DFT results

When Ag$_2$CdSiSe$_4$ (space group I$\bar{4}$2m) is calculated with HSE, the calculated E$_g$ (direct) is 1.444 eV.
When ScAlWO$_6$ (space group P312) is calculated with HISS, the calculated E$_g$ (direct) is 5.090 eV.
When Cs$_2$RbAsF$_6$ (space group Fm$\bar{3}$m) (+0.8% uniaxial strain along [110]) is calculated with mBEEF, the calculated E$_g$ (direct) is 5.039 eV.
When CdHgSeTe (space group P$\bar{6}$m2) is calculated with r²SCAN, the calculated E$_g$ (direct) is 0.362 eV.
When HfPbGe$_2$O$_8$ (space group Cmmm) is calculated with HSE, the calculated E$_g$ (direct) is 2.526 eV.
We ran HSE on ordered Mg$_{0.75}$Cd$_{0.25}$Se (space group R$\bar{3}$m) (on the lattice of Mg3ZnSe4) and found that its calculated E$_g$ (direct) is 2.452 eV.
We ran HSE on Be2C3 (space group Pnnm) and found that its calculated E$_g$ (direct) is 3.073 eV.
When TeO2 (space group C2) (+1.5% biaxial strain in the (100) plane) is calculated with HISS, the calculated E$_g$ (direct) is 4.916 eV. In experiments on unstrained TeO2 (alpha-TeO2 (paratellurite), P41212), the smallest direct gap is 3.79 eV (powder, diffuse reflectance spectroscopy).
When Sc2GaAlN4 (space group P2/m) (+2% uniaxial strain along [100], other dimensions held) is calculated with evGW@r2SCAN, the calculated E$_g$ (direct) is 2.803 eV.
When ZrTiSnS6 (space group Cm) is calculated with HSE06+D3(BJ), the calculated E$_g$ (direct) is 1.333 eV and the orientationally averaged effective hole mass (harmonic average) is 0.602 m_e.
We ran M06-HF on InAl$_5$Sb$_6$ (space group P3m1) and found that its calculated E$_g$ (direct) is 5.420 eV.
We ran optB88-vdW on N (space group C2221) (at 2 GPa) and found that its calculated E$_g$ (direct) is 6.926 eV. As measured, N2 (Pa-3) has an optical gap of 8.5 eV (film, 6 K, VUV absorption).